* monoclinic Hf2ZrTiS8 (hafnium zirconium titanium sulfide) in Pm, nanosheet, thickness 1 layer: PET-OMat-S (machine-learned potential) (remark: doubtful: it includes the strain energy of another functional's geometry) formation energy -1.5 eV per atom
* NiCu2Sn4 in R-3m: LDA (remark: doubtful: it includes the strain energy of another functional's geometry) formation energy 0.0 eV per atom
* trigonal Sr2NiCu3Si2 (strontium nickel copper silicide) in P3m1: WC (remark: doubtful: it includes the strain energy of another functional's geometry) formation energy -0.4 eV per atom
* tetragonal intermetallic Fe5Co4Ni in P4/m: r²SCAN formation energy -0.2 eV per atom
* LiBa2RuO6 in Fm-3m: r²SCAN formation energy -2.1 eV per atom
* rhombohedral intermetallic Au3Sn3Bi in R-3: r²SCAN formation energy 0.0 eV per atom
* orthorhombic intermetallic W5Ag3 in Immm: TM (remark: doubtful: it includes the strain energy of another functional's geometry) formation energy 0.6 eV per atom
* monoclinic Si3Te4 in C2/m: r²SCAN formation energy 0.2 eV per atom
* orthorhombic Sc2ZrO (scandium zirconium oxide) in Cmmm: r²SCAN+D3(BJ)-ATM formation energy -1.6 eV per atom
* monoclinic Hg2Zn3S3Te2 in Cm: vdW-DF2 formation energy -0.4 eV per atom
* orthorhombic perovskite ZnGeO3: PBEsol formation energy -1.6 eV per atom
* MnZnGa4O8 in F-43m: HSE06 formation energy -2.0 eV per atom
* HfSnPtSe6 in Cm, sheet, 1 layer: LDA (remark: doubtful: it includes the strain energy of another functional's geometry) formation energy -0.6 eV per atom
* YbPb in P4/mmm: r²SCAN (remark: doubtful) formation energy -0.6 eV per atom; vs lab value: formation enthalpy -0.6737 eV/atom (300 K, direct synthesis calorimetry)
* hexagonal intermetallic ScZnIn in P63mc: PBEsol formation energy -0.4 eV per atom
* tetragonal intermetallic MgNb2Rh3 in P4/mmm: vdW-DF3-opt2 (remark: doubtful: it includes the strain energy of another functional's geometry) formation energy -0.5 eV per atom
* cubic intermetallic TaNb5 in F-43m: OFR2 formation energy 0.1 eV per atom
* monoclinic Ag2AlGaTe4 (silver aluminum gallium telluride) in Pc: HSE06 (remark: doubtful: it includes the strain energy of another functional's geometry) formation energy -0.4 eV per atom
* monoclinic intermetallic PdAu6In2 in C2/m: SevenNet-l3i5 (machine-learned potential) formation energy -0.2 eV per atom
* orthorhombic intermetallic Zr3Co3ZnHg2 in Amm2: HSE06 (remark: doubtful) formation energy -0.3 eV per atom
* monoclinic ScGaAl2N4 (scandium gallium aluminum nitride) in Pm: RPA@r²SCAN formation energy -1.3 eV per atom
* tetragonal intermetallic YbGa2Al2 in I4/mmm: TM formation energy -0.4 eV per atom
* tetragonal U4N4I3Cl in I4mm: SevenNet-l3i5 (machine-learned potential) formation energy -1.5 eV per atom
* NbSn2 in I4/mcm: optPBE-vdW (remark: doubtful: it includes the strain energy of another functional's geometry) formation energy -0.1 eV per atom